We ran DFT (PBEsol) on Ga_{Cd} in rhombohedral CdZnSeTe (R3m, no. 160) (1/7 substitution) and found that its calculated largest eigenvalue gap in the neighborhood of the Fermi level is 0.365 eV and its calculated ε(lowest unoccupied) − ε(highest occupied) is 0.000 eV.
We ran DFT (PBEsol) on Sb_{Se} (next to 1 Hg and 3 Mg) in trigonal MgHgSe2 (P3m1, no. 156) (doped with 12.5% antimony) (remark: doubtful) and found that its total spin magnetic moment of the cell is 0.426 Bohr magnetons and its largest local magnetic moment (spin contribution) is 0.104 Bohr magnetons.
We ran DFT (PBE) on the (100) surface of Ti2Mo2CN (I-4m2) (4.2 Å film) and found that its workfunction is 3.88 eV.
When copper (Cu) is calculated with DFT (PBEsol), the V/N is 11.3 A^3/atom. Experiment gives Cu (Fm-3m) a volume of 11.81 Å³/atom (diffraction).